When Al2Cr2N5V [R3m, No. 160] is calculated with MACE-MPA-0 (machine-learned potential), the Hill shear modulus is 99.10 GPa, the VRH Young's modulus is 252.5 GPa, the c11 is 291.6 GPa, the c12 is 111.6 GPa, the c13 is 125.8 GPa and the c33 is 383.9 GPa.
When As4Ga3In3P2 [P3m1, No. 156] is calculated with GGA-PBEsol, the Hill shear modulus is 33.74 GPa, the VRH Young's modulus is 86.02 GPa, the c11 is 111.4 GPa, the c12 is 44.76 GPa, the c13 is 31.29 GPa and the c33 is 135.4 GPa.
When CaIrO6Rh [P-31m, No. 162] is calculated with SevenNet-l3i5 (machine-learned potential), the Hill shear modulus is 33.17 GPa, the VRH Young's modulus is 87.86 GPa, the c11 is 166.0 GPa, the c12 is 89.09 GPa, the c13 is 56.00 GPa and the c33 is 84.00 GPa.
We ran PET-MAD-S 1.6 (machine-learned potential) on Cd5Mg3Se6Te2 [R3m, No. 160] and found that its Hill shear modulus is 16.11 GPa, its VRH Young's modulus is 43.18 GPa, its c11 is 70.31 GPa, its c12 is 34.29 GPa, its c13 is 30.01 GPa and its c33 is 76.10 GPa.
When MgLi2SiTe4 [I-42m] is calculated with PET-OMat-S+D3(BJ) (machine-learned potential), the Hill shear modulus is 12.93 GPa, the VRH Young's modulus is 34.31 GPa, the c11 is 46.15 GPa, the c12 is 31.24 GPa, the c13 is 25.30 GPa and the c33 is 42.69 GPa.
When BiGaHRb [P3m1, No. 156] is calculated with GGA-PBEsol, the Hill shear modulus is 13.62 GPa, the VRH Young's modulus is 34.20 GPa, the c11 is 59.76 GPa, the c12 is 20.87 GPa, the c13 is 11.34 GPa and the c33 is 25.51 GPa.
When C6N4 [P-43m, No. 215] is calculated with rVV10, the Hill shear modulus is 327.9 GPa, the VRH Young's modulus is 731.1 GPa, the energy difference ΔE with respect to the P21/c phase is -150.7 meV/atom, the Voigt-Reuss-Hill Poisson ratio ν_VRH is 0.115 and the longitudinal acoustic velocity (polycrystalline average) is 15.30 km s⁻¹.
When LuAg2 [P6/mmm] is calculated with PET-MAD-S 1.6 (machine-learned potential), the Hill shear modulus is 22.39 GPa, the VRH Young's modulus is 61.31 GPa, the c11 is 133.8 GPa, the c12 is 91.51 GPa, the c13 is 45.61 GPa and the c33 is 96.82 GPa.
When Co4Fe3 [I4/mmm, No. 139] is calculated with MEAM (force field), the Hill shear modulus is 83.42 GPa, the VRH Young's modulus is 221.4 GPa, the c11 is 252.1 GPa, the c12 is 192.3 GPa, the c13 is 192.9 GPa and the c33 is 258.9 GPa.
We ran SevenNet-0 (machine-learned potential) on MgO3Ti [Cmcm, No. 63] and found that its Hill shear modulus is 46.76 GPa, its VRH Young's modulus is 127.6 GPa, its Voigt-Reuss-Hill Poisson ratio ν_VRH is 0.364, its longitudinal acoustic velocity (polycrystalline average) is 7.359 km s⁻¹, its polycrystalline shear wave velocity is 3.402 km s⁻¹ and its Debye temperature (elastic) is 531.8 K. In experiments on MgO3Ti (R-3), the Debye temperature is 687 K (from elastic constants, from the density and sound velocities measured by Liebermann). In experiments on MgO3Ti (ilmenite structure, R-3), the longitudinal speed of sound is 8.38 km/s (polycrystal) and the transverse speed of sound is 4.49 km/s (polycrystal).
When C5MoNbSi3 [R3m, No. 160] is calculated with SevenNet-l3i5 (machine-learned potential), the Hill shear modulus is 68.05 GPa, the VRH Young's modulus is 183.3 GPa, the c11 is 341.1 GPa, the c12 is 146.5 GPa, the c13 is 121.6 GPa and the c33 is 337.7 GPa.
When Pt4W [I4/m, No. 87] is calculated with EAM (force field), the Hill shear modulus is 37.44 GPa, the VRH Young's modulus is 106.3 GPa, the c11 is 266.3 GPa, the c12 is 199.4 GPa, the c13 is 206.6 GPa and the c33 is 244.1 GPa.
We ran MACE-MPA-0 (machine-learned potential) on Ge4Sn2STe5 [P3m1] and found that its Hill shear modulus is 12.66 GPa, its VRH Young's modulus is 33.13 GPa, its c11 is 65.20 GPa, its c12 is 20.91 GPa, its c13 is 20.99 GPa and its c33 is 27.55 GPa.
We ran SG4 on CsTe4TlY2 [P-6m2, No. 187] and found that its Hill shear modulus is 18.09 GPa, its VRH Young's modulus is 45.61 GPa, its c11 is 49.84 GPa, its c12 is 19.73 GPa and its c13 is 22.04 GPa.
We ran PET-MAD-S 1.6 (machine-learned potential) on Lu3Sc3P2As3Sb [Cm] and found that its Hill shear modulus is 64.15 GPa, its VRH Young's modulus is 153.8 GPa, its Voigt-Reuss-Hill Poisson ratio ν_VRH is 0.198, its longitudinal acoustic velocity (polycrystalline average) is 5.016 km s⁻¹, its polycrystalline shear wave velocity is 3.076 km s⁻¹ and its Debye temperature (elastic) is 361.9 K.
We ran HSE on Pd6AuCu [P4/mmm] and found that its Hill shear modulus is 37.91 GPa, its VRH Young's modulus is 105.7 GPa, its c11 is 191.5 GPa, its c12 is 159.8 GPa, its c13 is 147.4 GPa and its c33 is 197.6 GPa.
When In3Mn2Y3 [P-62m, No. 189] is calculated with SevenNet-l3i5 (machine-learned potential) (remark: doubtful: it relaxed to a cell whose proportions differ from the given one's by over 8%), the Hill shear modulus is 18.56 GPa, the VRH Young's modulus is 50.02 GPa, the c11 is 83.48 GPa, the c12 is 39.34 GPa, the c13 is 49.73 GPa and the c33 is 55.41 GPa.
When BaTa4C6 [P4/mmm] (on the lattice of BaTa4O6) is calculated with SevenNet-0 (machine-learned potential), the Hill shear modulus is 65.39 GPa, the VRH Young's modulus is 182.7 GPa, the c11 is 603.6 GPa, the c12 is 132.3 GPa, the c13 is 205.3 GPa and the c33 is 390.9 GPa.
We ran r²SCAN on Ga4Al2As3Sb3 [P3m1] and found that its Hill shear modulus is 37.51 GPa, its VRH Young's modulus is 93.51 GPa, its c11 is 115.8 GPa, its c12 is 37.71 GPa, its c13 is 29.06 GPa and its c33 is 130.2 GPa.
We ran DFT-LDA on 1T-S2Zr [P-3m1, No. 164] and found that its Hill shear modulus is 31.74 GPa, its VRH Young's modulus is 77.31 GPa, its c11 is 152.4 GPa, its c12 is 30.00 GPa and its c13 is 11.45 GPa.
We ran PET-OMat-S (machine-learned potential) on Fe2Mg4NiRhSb4 [I222, No. 23] and found that its Hill shear modulus is 31.57 GPa, its VRH Young's modulus is 81.80 GPa, its Voigt-Reuss-Hill Poisson ratio ν_VRH is 0.296, its longitudinal acoustic velocity (polycrystalline average) is 4.168 km s⁻¹, its polycrystalline shear wave velocity is 2.245 km s⁻¹ and its Debye temperature (elastic) is 279.9 K.
When F6InTl [R-3, No. 148] is calculated with r²SCAN, the Hill shear modulus is 17.56 GPa, the VRH Young's modulus is 43.17 GPa, the c11 is 40.30 GPa, the c12 is 6.29 GPa and the c13 is 28.18 GPa.
We ran PET-OMat-S (machine-learned potential) on F3K2LiMoO3 [R3, No. 146] and found that its Hill shear modulus is 11.94 GPa, its VRH Young's modulus is 32.20 GPa, its c11 is 53.49 GPa, its c12 is 28.92 GPa, its c13 is 22.53 GPa and its c33 is 62.99 GPa.
When AuRhSe2 [P6_3/mmc, No. 194] is calculated with SevenNet-0 (machine-learned potential), the Hill shear modulus is 15.10 GPa, the VRH Young's modulus is 42.81 GPa, the c11 is 97.18 GPa, the c12 is 66.94 GPa, the c13 is 78.89 GPa and the c33 is 183.3 GPa.
When YHfZr6Cu4 [I4mm] is calculated with MACE-MPA-0 (machine-learned potential), the Hill shear modulus is 42.75 GPa, the VRH Young's modulus is 112.2 GPa, the c11 is 148.2 GPa, the c12 is 71.71 GPa, the c13 is 83.48 GPa and the c33 is 121.7 GPa.
We ran PET-OMAD-S (machine-learned potential) on As8Pb3SiZn4 [C2, No. 5] and found that its Hill shear modulus is 23.74 GPa, its VRH Young's modulus is 62.25 GPa, its Voigt-Reuss-Hill Poisson ratio ν_VRH is 0.311, its longitudinal acoustic velocity (polycrystalline average) is 3.714 km s⁻¹, its polycrystalline shear wave velocity is 1.945 km s⁻¹ and its Debye temperature (elastic) is 221.6 K.
We ran PET-OMat-S (machine-learned potential) on SSeTe2Zn4 [Ama2, No. 40] and found that its Hill shear modulus is 24.34 GPa, its VRH Young's modulus is 62.99 GPa, its maximum zone-centre vibrational frequency of the computational cell is 279.2 cm-1, its total-energy difference E − E(ordered I-4) is 6.736 meV/atom, its Voigt-Reuss-Hill Poisson ratio ν_VRH is 0.294 and its longitudinal acoustic velocity (polycrystalline average) is 4.042 km s⁻¹.
When Al3CuIrNiY3 [P-62m, No. 189] is calculated with SevenNet-0 (machine-learned potential), the Hill shear modulus is 21.22 GPa, the VRH Young's modulus is 59.06 GPa, the maximum zone-centre vibrational frequency of the computational cell is 299.2 cm-1, the total-energy difference E − E(ordered P-6) is -1.033 meV/atom, the Voigt-Reuss-Hill Poisson ratio ν_VRH is 0.392 and the longitudinal acoustic velocity (polycrystalline average) is 4.315 km s⁻¹.
When CoTa2 [I4/mcm, No. 140] is calculated with SevenNet-0 (machine-learned potential), the Hill shear modulus is 38.52 GPa, the VRH Young's modulus is 109.5 GPa, the c11 is 274.8 GPa, the c12 is 214.9 GPa, the c13 is 201.6 GPa and the c33 is 309.1 GPa.
We ran MACE-MPA-0 (machine-learned potential) on Sc2CrMnCSi2 [Cm] (Cm order with 33% unlike pairs) and found that its Hill shear modulus is 67.92 GPa, its VRH Young's modulus is 172.6 GPa, its maximum zone-centre vibrational frequency of the computational cell is 680.2 cm-1, its relative energy vs. the Cm ordering with 100% heteroatomic pairs is 13.01 meV/atom, its Voigt-Reuss-Hill Poisson ratio ν_VRH is 0.271 and its longitudinal acoustic velocity (polycrystalline average) is 6.989 km s⁻¹.
We ran EAM (force field) on Co3Pt7 [C2/m] and found that its Hill shear modulus is 77.98 GPa, its VRH Young's modulus is 213.7 GPa, its Voigt-Reuss-Hill Poisson ratio ν_VRH is 0.370, its longitudinal acoustic velocity (polycrystalline average) is 4.506 km s⁻¹, its polycrystalline shear wave velocity is 2.045 km s⁻¹ and its Debye temperature (elastic) is 286.6 K.
When Ni2AgIn4 [R-3m] is calculated with SevenNet-0 (machine-learned potential), the Hill shear modulus is 18.54 GPa, the VRH Young's modulus is 51.33 GPa, the c11 is 92.70 GPa, the c12 is 60.70 GPa, the c13 is 63.75 GPa and the c33 is 106.2 GPa.